First-principles data

compound, symmetry, case, functional, WF [eV], lab value
NiAs-type FeTe(112̄0) surface, -, 6.0 Å thick layer, PBEsol, 4.53, "FeTe (P4/nmm): work function 4.43 eV (film, 10 layers, (001) face, UPS)"
monoclinic TaWSe₄, "Cm, monoclinic", "sheet, number of layers: 2", PBE+D3(BJ), 5.34, -
trigonal Fe₃Co₃NiPd₂(101̄0) surface, "P31m, trigonal", 15.4 Å thick layer, PBEsol, 4.54, -
PtNi₃, -, "(111) film, ca. 8 Å thick, outermost platinum exchanged for iron", PBE, 5.01, -